DFT results

| compound | space group | system | functional | remark | result | measured |
|---|---|---|---|---|---|---|
| orthorhombic barium niobium oxide (Ba5Nb2O10) | Cmc21, #36 | - | r2SCANh | without LO-TO splitting | highest Γ-point phonon frequency 806 cm⁻¹ | - |
| orthorhombic holmium mercury sulfide (Ho6HgS4) | Cmcm, #63 | - | Meep, on r2SCAN | - | WGP ER (λ = 365 nm) 13.1 dB; WGP transmittance at 365 nm 62 % | - |
| monoclinic platinum palladium silicide (Pt2PdSi) | C2/m, #12 | spin-orbit: if heavy | Ziman's formula (on r2SCAN's electron-phonon coupling, with PBEsol's spin-orbit correction) | - | temperature coefficient of the phonon-limited resistivity at 300 K 0.353 % per K | - |
| β-CsCoO2 | - | - | r2SCAN+U | - | E_f -1.41 eV per atom | - |
| cubic perovskite RbNiF3 | - | temperature: 300, grain: 20 | HSE06 | without scattering by spins | lattice thermal conductivity along the most conductive direction at 300 K from the Boltzmann transport equation with HSE06 4.34 W m-1 K-1; directionally averaged lattice thermal conductivity κ_L of the isotopically pure crystal at 300 K from the HSE06 phonon BTE 4.37 W m-1 K-1; a-axis lattice thermal conductivity at 300 K (BTE, HSE06) 4.34 W m-1 K-1; b-axis lattice thermal conductivity at 300 K (HSE06, phonon BTE) 4.34 W m-1 K-1; HSE06 κ_ph(300 K) along the crystallographic c axis from the Peierls–Boltzmann equation 4.34 W m-1 K-1 | - |
| orthorhombic PdS2 | - | start: HSE06 | GW (G0W0 from HSE06) | - | calculated VBM–CBM gap 1.13 eV | band gap 0.8 eV (powder, upper end of quoted experimental range 0.7-0.8 eV) |
| rhombohedral palladium telluride (Pd2Te3) | R-3m, #166 | - | r2SCAN+rVV10 | - | E_f -0.34 eV per atom | - |
| tetragonal Er2CuGa intermetallic | P4/mmm, #123 | - | r2SCAN | 4f levels left out | calculated VBM–CBM gap 0.00 eV | - |